Computed values

[r2SCAN] tetragonal CaAu2Sn7 (I4/mmm), +2.25% uniaxial strain along [001]: density of states N(E) averaged over approximately E_F ± 0.2 eV = 0.390 states/eV per atom, tension-positive uniaxial stress = 1.042 GPa
[OFR2] tetragonal MoRu2Ni (P4/mmm): density of states N(E) averaged over approximately E_F ± 0.2 eV = 0.672 states/eV per atom, avg. Fermi velocity v_F = 4.555 10⁵ m/s
[PBEsol] tetragonal La2HfRh4Ge3 (P-4m2), -1% biaxial strain in the (100) plane: density of states N(E) averaged over approximately E_F ± 0.2 eV = 0.511 states/eV per atom, strain energy per atom = 2.326 meV atom⁻¹, half-trace of the in-plane stress tensor (compression negative) = -1.908 GPa
[HSE06] BaRhCoSn2 (P4/nmm), on the lattice of BaRhIrSn2 (remark: doubtful): density of states N(E) averaged over approximately E_F ± 0.2 eV = 0.549 states/eV per atom
[LDA] cubic Ba4Pt (Pm-3m): density of states N(E) averaged over approximately E_F ± 0.2 eV = 0.783 states/eV per atom, shear modulus (VRH average) = 10.19 GPa, Hill-averaged Young's modulus = 27.37 GPa, second-order elastic constant C11 = 51.19 GPa, second-order elastic constant C12 = 18.18 GPa, second-order elastic constant C44 = 7.29 GPa
[r2SCAN] trigonal Au4Ga3Bi3 (P3m1): density of states N(E) averaged over approximately E_F ± 0.2 eV = 0.389 states/eV per atom
[r2SCAN] tetragonal Mg2Nb2Sc (I4/mmm) (remark: doubtful): density of states N(E) averaged over approximately E_F ± 0.2 eV = 0.862 states/eV per atom
[LDA] LaCrC2 (Amm2), at 8 GPa: density of states N(E) averaged over approximately E_F ± 0.2 eV = 0.579 states/eV per atom, avg. Fermi velocity v_F = 1.739 10⁵ m/s, spin polarisation near the Fermi level = -3.73 %, largest local spin magnetic moment μ_spin = 0.886 μB, magneto-crystalline anisotropy energy per atom (positive values indicate an easy axis) = -0.023 meV atom⁻¹, uniaxial magnetocrystalline anisotropy constant K_u (positive for easy axis) = -0.279 MJ/m³
[LAK] rock-salt GaTe (Fm-3m), -0.5% uniaxial strain along [110]: density of states N(E) averaged over approximately E_F ± 0.2 eV = 0.418 states/eV per atom, avg. Fermi velocity v_F = 10.89 10⁵ m/s, strain energy per atom = 0.084 meV atom⁻¹, tension-positive uniaxial stress = -0.377 GPa
[MS-B86bl] Gd2NiAl4Si2 (I4/mmm): density of states N(E) averaged over approximately E_F ± 0.2 eV = 0.356 states/eV per atom, spin polarisation near the Fermi level = -13.19 %, largest local spin magnetic moment μ_spin = 6.908 μB
[SCAN] rhombohedral ZrRh4Ga3 (R-3m): density of states N(E) averaged over approximately E_F ± 0.2 eV = 0.536 states/eV per atom
[PBEsol] monoclinic Ru2CuAl6 (C2/m), at 5 GPa: density of states N(E) averaged over approximately E_F ± 0.2 eV = 0.203 states/eV per atom
[r2SCAN] fct CoPt, +0.5% uniaxial strain along [001]: density of states N(E) averaged over approximately E_F ± 0.2 eV = 0.747 states/eV per atom, avg. Fermi velocity v_F = 4.562 10⁵ m/s, spin polarisation near the Fermi level = -59.89 %, largest local spin magnetic moment μ_spin = 2.164 μB, strain energy per atom = 0.244 meV atom⁻¹, tension-positive uniaxial stress = 1.224 GPa; vs expt.: CoPt (P4/mmm): ordered moment = 1.7 μB (for Co, on a powder)
[PBEsol] hexagonal Ti2Sn (P63/mmc), +3% uniaxial strain along [11-20]: density of states N(E) averaged over approximately E_F ± 0.2 eV = 0.657 states/eV per atom, strain energy per atom = 8.300 meV atom⁻¹, tension-positive uniaxial stress = 4.945 GPa
[r2SCAN] B20 CrGe, -1.5% uniaxial strain along [111]: density of states N(E) averaged over approximately E_F ± 0.2 eV = 0.538 states/eV per atom, spin polarisation near the Fermi level = -36.18 %, largest local spin magnetic moment μ_spin = 2.084 μB
[LDA] orthorhombic Ba3Co (Cmmm): density of states N(E) averaged over approximately E_F ± 0.2 eV = 1.110 states/eV per atom, avg. Fermi velocity v_F = 2.305 10⁵ m/s
[r2SCAN] HfZr3Sb2P2 (P3m1), -1% biaxial strain in the (10-10) plane: density of states N(E) averaged over approximately E_F ± 0.2 eV = 0.238 states/eV per atom, strain energy per atom = 2.839 meV atom⁻¹, half-trace of the in-plane stress tensor (compression negative) = -2.206 GPa
[MS0] orthorhombic MnB4 (Pnnm), +3% biaxial strain in the (100) plane, other dimensions held: density of states N(E) averaged over approximately E_F ± 0.2 eV = 0.095 states/eV per atom, spin polarisation near the Fermi level = -13.90 %, largest local spin magnetic moment μ_spin = 0.667 μB
[PBEsol] cubic RuNiPtTi (F-43m): density of states N(E) averaged over approximately E_F ± 0.2 eV = 1.445 states/eV per atom, avg. Fermi velocity v_F = 1.783 10⁵ m/s, spin polarisation near the Fermi level = -0.13 %, largest local spin magnetic moment μ_spin = 0.558 μB
[r2SCAN] monoclinic La4As2SSe2 (C2/m), +1% uniaxial strain along [010]: density of states N(E) averaged over approximately E_F ± 0.2 eV = 0.305 states/eV per atom, strain energy per atom = 0.505 meV atom⁻¹, tension-positive uniaxial stress = 0.626 GPa
[MVS] tetragonal Co2HfSi2 (I4/mmm), +3% uniaxial strain along [110], other dimensions held: density of states N(E) averaged over approximately E_F ± 0.2 eV = 0.621 states/eV per atom
[PBEsol] PdNiIn2Bi (P3m1), +0.75% biaxial strain in the (10-10) plane: density of states N(E) averaged over approximately E_F ± 0.2 eV = 0.506 states/eV per atom, half-trace of the in-plane stress tensor (compression negative) = 0.553 GPa
[r2SCAN] tetragonal Co3Ru2 (P4/mmm): density of states N(E) averaged over approximately E_F ± 0.2 eV = 1.133 states/eV per atom, spin polarisation near the Fermi level = -21.10 %, shear modulus (VRH average) = 106.4 GPa, Hill-averaged Young's modulus = 270.3 GPa, second-order elastic constant C11 = 347.0 GPa, second-order elastic constant C12 = 94.90 GPa
[PBEsol] Ni7Au2 (P-62m): density of states N(E) averaged over approximately E_F ± 0.2 eV = 1.900 states/eV per atom, spin polarisation near the Fermi level = -80.47 %, shear modulus (VRH average) = 26.03 GPa, Hill-averaged Young's modulus = 74.78 GPa, second-order elastic constant C11 = 244.2 GPa, second-order elastic constant C12 = 218.7 GPa
[PBEsol] SrMn3O4 (P4/mmm): density of states N(E) averaged over approximately E_F ± 0.2 eV = 0.430 states/eV per atom, largest local spin magnetic moment μ_spin = 3.242 μB
[PBEsol] tetragonal Ca2Pd3AgIn4 (P-4m2) (remark: doubtful): density of states N(E) averaged over approximately E_F ± 0.2 eV = 0.468 states/eV per atom
[r2SCAN+rVV10] orthorhombic Ni2Ru7 (Immm): density of states N(E) averaged over approximately E_F ± 0.2 eV = 1.130 states/eV per atom
[SCAN] orthorhombic NbGeO4 (Cmmm), -2% biaxial strain in the (001) plane: density of states N(E) averaged over approximately E_F ± 0.2 eV = 0.222 states/eV per atom
[HSE06] cubic ZrFeCo4 (F-43m), -2.4% biaxial strain in the (001) plane: density of states N(E) averaged over approximately E_F ± 0.2 eV = 0.468 states/eV per atom, spin polarisation near the Fermi level = -18.97 %, largest local spin magnetic moment μ_spin = 3.282 μB
[HSE06] trigonal VWSi2C4 (P3m1): density of states N(E) averaged over approximately E_F ± 0.2 eV = 0.225 states/eV per atom
[PBEsol] trigonal Au5Ag4Sn (P3m1): density of states N(E) averaged over approximately E_F ± 0.2 eV = 0.280 states/eV per atom
[r2SCAN] cubic Pt7Sn (Fm-3m): density of states N(E) averaged over approximately E_F ± 0.2 eV = 1.075 states/eV per atom, shear modulus (VRH average) = 51.14 GPa, Hill-averaged Young's modulus = 143.5 GPa, second-order elastic constant C11 = 303.7 GPa, second-order elastic constant C12 = 216.6 GPa, second-order elastic constant C44 = 56.92 GPa